Ca3WO6 (space group R-3)
functional: HSE
calculated band gap: 4.90 eV
expt.: Ca3WO6 (P21/c): band gap = 3.6 eV (powder, diffuse reflectance)

barium cadmium oxide BaCdO₂ (space group Pnma), (014)-oriented surface
functional: r2SCAN+rVV10
surface energy: 1.08 J/m²

ThNCl (space group P4/nmm)
functional: r²SCAN
net magnetic moment: 0.00 μB per atom

Lu2Si2O7 (space group C2/m)
functional: r2SCANh
calculated least direct gap: 6.24 eV
calculated band gap with spin-orbit coupling: 6.22 eV
density: 6.26 g/cm³
energy above competing phases: -22 meV/atom
expt.: optical gap = 7.15 eV (10 K, exciton peak in synchrotron VUV luminescence excitation), density = 6.23 g/cm³ (thortveitite type, monoclinic)

wurtzite MgSe (space group P6₃mc)
functional: DD-RSH-CAM with spin-orbit coupling
calculated band gap: 4.46 eV
expt.: MgSe (zinc blende, F-43m): band gap = 4.05 eV (300 K)

HgNa₂SiTe₄ (space group I-4)
functional: HSE
calculated least direct gap: 2.16 eV

cadmium beryllium oxide Cd₃BeO₄ (space group Pmn2₁)
functional: r²SCAN
lattice thermal conductivity along a at 300 K by the Boltzmann equation in r2SCAN: 4.83 W/(m K)
lattice thermal conductivity along b at 300 K by the Boltzmann equation in r2SCAN: 3.84 W/(m K)
lattice thermal conductivity along c at 300 K by the Boltzmann equation in r2SCAN: 5.69 W/(m K)
free path beyond which half of the heat is carried at 300 K by the Boltzmann equation in r2SCAN: 32.5 nm
mean lattice thermal conductivity with one isotope of each element at 300 K by the Boltzmann equation in r2SCAN: 4.87 W/(m K)
share of the heat-carrying phonons' scattering that is by four-phonon collisions at 300 K by the Boltzmann equation in r2SCAN: 12.2 %

calcium iron oxide CaFeO₄ (space group I4₁/a)
functional: r²SCAN
free path beyond which half of the heat is carried at 300 K by the Boltzmann equation in r2SCAN: 8.0 nm
share of the heat-carrying phonons' scattering that is by four-phonon collisions at 300 K by the Boltzmann equation in r2SCAN: 9.4 %